{"formula": "monoclinic BiSb (010) surface", "sg": "No. 11", "case": "film thickness 4.5 Å", "xc": "PBE", "remark": "doubtful: the gap is so narrow that the bands may be crossed or inverted", "computed Eg^dir [eV]": 0.481}
{"formula": "hexagonal GaSe (11-20) surface", "sg": "No. 194", "case": "film thickness 7.7 Å", "xc": "PBE", "average nearest-neighbor distance ⟨dNN⟩ [Å]": 2.595, "film thickness (nucleus to nucleus) [Å]": 7.055, "shortest interatomic distance d_min [Å]": 2.468}
{"formula": "ScAl2N3", "sg": "P-3m1", "case": "neutral Al-on-Sc antisite, 36-atom cell, from the pure elements", "xc": "PBE", "formation energy E_f [eV]": 0.55}
{"formula": "tetragonal SrLaGaO4 (100) surface", "sg": "No. 107", "case": "film thickness 7.7 Å", "xc": "PBEsol", "electron affinity [eV]": 1.81}
{"formula": "perovskite LaLuO3", "xc": "MACE-MPA-0+D3(BJ) (machine-learned potential)", "enthalpy of formation [eV atom⁻¹]": -3.83}
{"formula": "zinc-blende MgSe (110) surface", "case": "film thickness 6.3 Å", "xc": "rSCAN", "electron affinity [eV]": 3.09}
{"formula": "rhombohedral Zn2SnSiO6", "sg": "No. 146", "xc": "PBEsol", "enthalpy of formation [eV atom⁻¹]": -1.91}
{"formula": "rhombohedral SnGe3SSe3", "sg": "No. 160", "xc": "LDA", "computed band gap [eV]": 0.33}
{"formula": "monoclinic Bi2InSbTe6", "sg": "No. 8", "case": "2D sheet, 1 layer thick", "xc": "PBE+D3(BJ)", "remark": "doubtful", "electron affinity [eV]": 4.70}
{"formula": "MgO", "case": "(110) film, about 14 Å thick, with Zn for the outermost Mg", "xc": "PBE", "average nearest-neighbor distance ⟨dNN⟩ [Å]": 2.089, "thickness between the outermost atoms [Å]": 11.89, "substituent–host NN distance in the slab [Å]": 2.088}
{"formula": "orthorhombic NbPSe (100) surface", "sg": "No. 71", "case": "film thickness 5.1 Å", "xc": "PET-MAD-S 1.6 (machine-learned potential)", "surface formation energy [J/m2]": 1.19}
{"formula": "tetragonal CrNbO4", "sg": "No. 109", "xc": "PBE", "remark": "doubtful: it includes the strain energy of another functional's geometry", "enthalpy of formation [eV atom⁻¹]": -2.38}
{"formula": "hexagonal MoN (11-20) surface", "sg": "No. 194", "case": "film thickness 5.6 Å", "xc": "LDA", "average nearest-neighbor distance ⟨dNN⟩ [Å]": 2.058, "film thickness (nucleus to nucleus) [Å]": 4.050, "shortest interatomic distance d_min [Å]": 2.042}
{"formula": "tetragonal AgO4I (110) surface", "sg": "No. 121", "case": "film thickness 11.1 Å", "xc": "SevenNet-l3i5 (machine-learned potential)", "surface formation energy [J/m2]": 0.03}
{"formula": "orthorhombic HfGeO4 (100) surface", "sg": "No. 65", "case": "film thickness 13.1 Å", "xc": "HSE06@PBE", "electron affinity [eV]": 6.54}
{"formula": "monoclinic Hf2TiSe3Te3", "sg": "No. 8", "case": "2D sheet, 1 layer thick", "xc": "PBE+D3(BJ)", "cleavage energy [J/m2]": 0.49}
{"formula": "orthorhombic ordered In0.5Ga0.5As (100) surface", "sg": "No. 31", "case": "film thickness 4.2 Å", "xc": "PBEsol", "average nearest-neighbor distance ⟨dNN⟩ [Å]": 2.457, "film thickness (nucleus to nucleus) [Å]": 2.693, "shortest interatomic distance d_min [Å]": 2.402}
{"formula": "AlTaO4", "sg": "P2/c", "case": "Zr substituting for Ta, 1 in 4", "xc": "PBEsol", "unit-cell edge length a [Å]": 4.565, "cell length b [Å]": 5.454, "lattice constant c [Å]": 4.925, "average distance from the impurity site to the 6 nearest atoms [Å]": 2.101, "ΔV/V (per-atom volumes) [%]": 1.456}
{"formula": "tetragonal Hf4CN3", "sg": "No. 139", "xc": "PBEsol", "average DOS within approximately ±0.4 eV of the Fermi level [states/eV per atom]": 0.249}
{"formula": "orthorhombic Na2LiGaAs2", "sg": "No. 64", "case": "Ge_As (site 1 of 2), 1 of 8 replaced", "xc": "RPBE", "remark": "doubtful: the moment doesn't fit the electron count, so bands are partly filled on this k-mesh", "net magnetic moment of the simulation cell (spin only) [Bohr magnetons]": 0.774, "largest on-site spin moment [Bohr magnetons]": 0.152}
{"formula": "TlBiSSe", "sg": "C2/m", "case": "(100) surface, 7.5 Å film", "xc": "rev-vdW-DF2", "electron affinity [eV]": 3.62}
{"formula": "orthorhombic ordered Si0.5Ge0.5", "sg": "No. 51", "case": "neutral Va_Si, 32 atoms per supercell", "xc": "PBEsol", "mean radial shift ⟨Δr⟩ of the defect's first neighbours (negative if inward) [Å]": -0.253, "maximum displacement of a host atom from its unrelaxed position [Å]": 0.354}
{"formula": "TaAs", "sg": "I41md", "case": "(110) surface, 3.6 Å film", "xc": "r2SCAN", "WF [eV]": 4.34}
{"formula": "3R-NbSe2", "sg": "No. 160", "case": "2D sheet, 3 monolayers", "xc": "rev-vdW-DF2", "WF [eV]": 5.75, "measured": "NbSe2 (P63/mmc): work function 5.9 eV"}
{"formula": "cubic SrCaSn2O6", "sg": "No. 225", "xc": "MACE-MPA-0 (machine-learned potential)", "remark": "doubtful: the cell and its end members may not have kept one structure", "excess enthalpy over a mechanical mixture of Pm-3m CaSnO3 and Pm-3m SrSnO3 [meV atom⁻¹]": 1.607}
{"formula": "monoclinic SnSSe", "sg": "No. 12", "case": "2D sheet, 2 monolayers", "xc": "PBEsol", "VBM depth below vacuum [eV]": 6.10}
{"formula": "rock-salt ZrN (001) surface", "sg": "No. 225", "case": "film thickness 15.9 Å", "xc": "PBE", "remark": "doubtful: it includes the strain energy of another functional's geometry", "surface formation energy [J/m2]": 1.36}
{"formula": "hexagonal WTaN2", "sg": "No. 187", "case": "neutral Va_N, 36-atom supercell, elemental reference states", "xc": "PBEsol", "formation energy E_f [eV]": 1.73}
{"formula": "BaAg4Sb2", "sg": "R-3m", "xc": "PBE", "average DOS within approximately ±0.4 eV of the Fermi level [states/eV per atom]": 0.172}
{"formula": "MnP-type ZrTe", "xc": "PBEsol", "average DOS within approximately ±0.2 eV of the Fermi level [states/eV per atom]": 0.418}
{"formula": "rhombohedral C", "sg": "No. 166", "case": "2D sheet, 5 monolayers", "xc": "LDA", "WF [eV]": 4.70, "measured": "C (graphene, P63/mmc): work function 4.5 eV (monolayer, UPS)"}
{"formula": "FeCoGaAl", "sg": "P4mm", "case": "Zn substituting for Ga, 1 in 8", "xc": "MACE-MPA-0 (machine-learned potential)", "ΔE_sub [eV]": 0.53}